Computed values

According to r2SCAN meta-GGA, Er$_3$InO [No. 221] has a mean density of states in a window of roughly ±0.2 eV centred on E$_F$ of 1.431 states/eV per atom, a spin polarization near E$_F$ of -71.40 % and a highest spin moment of any atom of 2.611 μ_B. According to r2SCAN+rVV10, Mg$_3$Se$_4$Te$_2$Zn$_3$ [No. 156] has a V/N of 26.2 Å^3/atom. According to LDA+SOC, CTaTi$_3$ [No. 221] (remark: without LO-TO splitting) has a highest optical phonon frequency at Γ of 637 cm⁻¹. At the r2SCAN meta-GGA level, ordered CsSbS$_{0.5}$Se$_{1.5}$ [No. 1] shows a highest Γ-point phonon frequency of the simulation cell of 324.2 cm⁻¹. At the HSE06 hybrid DFT level, ordered Mg$_{0.75}$Zn$_{0.25}$S$_{0.5}$Se$_{0.5}$ [No. 160] shows a calculated electronic band gap of 3.17 eV. At the DFT (PBEsol) level, O$_8$SiTi$_2$Zr [No. 65] shows a bulk modulus B$_0$ of 230 GPa. According to HSE06 hybrid DFT, AlB2-type B$_2$Zr [No. 191] (under biaxial strain of -0.5% in the (10$\bar{1}$0) plane) has a mean density of states in a window of roughly ±0.2 eV centred on E$_F$ of 0.081 states/eV per atom, an energy difference ΔE with respect to the unstrained lattice of 1.021 meV per atom and a mean in-plane stress (negative in compression) of -3.271 GPa. According to DFT (PBEsol), GeNa$_2$PbSe$_4$ [No. 8] (remark: without LO-TO splitting) has a highest optical phonon frequency at Γ of 263 cm⁻¹. According to M06, RbScTe$_2$ [No. 160] has a calculated electronic band gap of 2.35 eV. According to r2SCAN meta-GGA, Cl$_6$LiNa$_2$Rh [No. 146] (+1.6% uniaxial deformation along [0001], cell otherwise fixed) has a wavenumber of the lowest-lying optical phonon at the Brillouin zone centre (negative if imaginary) of 67.14 cm⁻¹, an average ε$_∞$ of 2.911, a n$_{avg}$ (long-wavelength limit, mean over directions) of 1.706 and a refractive index difference n$_e$ − n$_o$ of -0.123. At the r2SCAN+D3(BJ) level, BiSbSeTe2 [P2/m] (-1.5% uniaxial strain along [010]) shows a length of lattice vector a of 7.397 angstrom, a lattice constant b of 4.182 angstrom, a lattice parameter c of 10.60 angstrom, a ρ of 6.943 g cm⁻³, a mean nearest-neighbour distance of 2.994 angstrom and a shortest Bi–X distance (X in the first shell) of 3.035 angstrom. According to MACE-MPA-0 (machine-learned potential), Cd$_3$Mg$_3$Se$_2$Te$_4$ [No. 156] has a C44 of 10.59 GPa, an isotropic Poisson ratio (VRH) of 0.345, a v$_L$ (polycrystal) of 3.400 km s⁻¹, a transverse elastic wave velocity in the polycrystal of 1.653 km s⁻¹ and a Debye temperature derived from elastic moduli of 171.9 K. According to SevenNet-0 (machine-learned potential), Mn$_4$ScTi [No. 216] has a V/N of 13.4 Å^3/atom. At the r2SCAN meta-GGA level, As$_2$KMg$_4$P [No. 123] (remark: without LO-TO splitting) shows a highest optical phonon frequency at Γ of 328 cm⁻¹. At the r2SCAN meta-GGA level, A-type Y2O3 [P-3m1] (+0.8% biaxial strain in the (0001) plane) (remark: without LO-TO splitting) shows a highest optical phonon frequency at Γ of 492 cm⁻¹. When unstrained Y2O3 (Ia-3) is measured, the highest zone-centre phonon is 592 cm⁻¹ (powder, Raman). At the r2SCAN meta-GGA level, NiSnZr$_2$ [No. 11] shows a wavenumber of the lowest-lying optical phonon at the Brillouin zone centre (negative if imaginary) of 66.91 cm⁻¹. According to OFR2, CoLi$_3$O$_4$ [No. 65] (remark: not the ground state) has an enthalpy of formation of -1.59 eV atom⁻¹. At the r2SCAN meta-GGA level, ordered ZrGe$_{0.25}$Sn$_{0.75}$ [No. 215] shows an enthalpy of formation of 0.41 eV atom⁻¹. According to evGW0@r2SCAN, BiF$_5$N$_2$ [No. 71] (+1.2% shear deformation between [010] and [100]) has a calculated lowest direct band-gap energy E$_{dir}$ of 7.040 eV. According to EAM (force field), cubic Al$_3$Zr (external pressure of 3 GPa) has a V/N of 17.7 Å^3/atom. Experimentally, Al3Zr (I4/mmm) at ambient pressure has a volume of 17.28 Å³/atom (diffraction). At the PBEsol0 level, Hg$_2$SeTe$_2$Zn [No. 44] (external pressure of 4.5 GPa) shows a calculated lowest direct band-gap energy E$_{dir}$ of 1.088 eV. According to r2SCAN meta-GGA, MoNbSi$_6$Ti [No. 3] has a λ$_{ep}$ of 0.351 and an electronic MFP λ$_e$ (T = 300 K) of 8.048 nm. At the r2SCAN meta-GGA level, LuMgNi$_2$P$_2$ [No. 164] shows an enthalpy of formation of -0.96 eV atom⁻¹. At the DFT (PBEsol) level, BiHf$_2$NaO$_6$ [No. 146] (+3% [11$\bar{2}$0] uniaxial strain) shows an energy difference ΔE with respect to the unstrained lattice of 6.903 meV per atom and an applied uniaxial stress (σ > 0 for tension) of 5.611 GPa. At the DFT (PBEsol) level, GeMnRhTi [No. 216] (under biaxial strain of +0.8% in the (001) plane) shows a V/N of 13.1 Å^3/atom. According to SevenNet-0 (machine-learned potential), Cu$_2$HgSe$_2$SnTe$_2$ [No. 42] has a wavenumber of the lowest-lying optical phonon at the Brillouin zone centre (negative if imaginary) of 30.95 cm⁻¹. At the r2SCAN meta-GGA level, Co$_2$P$_2$Y [No. 139] shows a wavenumber of the lowest-lying optical phonon at the Brillouin zone centre (negative if imaginary) of 164.8 cm⁻¹. According to BEEF-vdW, CN$_3$Nb$_2$Ti$_2$ [No. 38] (remark: doubtful: it includes the strain energy of another functional's geometry) has an enthalpy of formation of -0.92 eV atom⁻¹. According to DFT (PBEsol), ordered Zn$_{0.5}$Cd$_{0.5}$Al$_{0.5}$Ga$_{1.5}$O$_4$ [No. 2] has an enthalpy of formation of -1.88 eV atom⁻¹. According to HSE06 hybrid DFT, AgBa$_2$Br$_6$Li [No. 146] has a calculated lowest direct band-gap energy E$_{dir}$ of 4.327 eV. According to HSE06 hybrid DFT, Ca2LaTaO6 [R-3] has a length of lattice vector a of 5.915 angstrom, a lattice parameter c of 14.28 angstrom, a ρ of 5.710 g cm⁻³ and a mean nearest-neighbour distance of 2.103 angstrom. According to Stillinger-Weber (force field), BC8 Si (under biaxial strain of -0.8% in the (001) plane) has an energy difference ΔE with respect to the unstrained lattice of 0.667 meV per atom and a mean in-plane stress (negative in compression) of -0.730 GPa.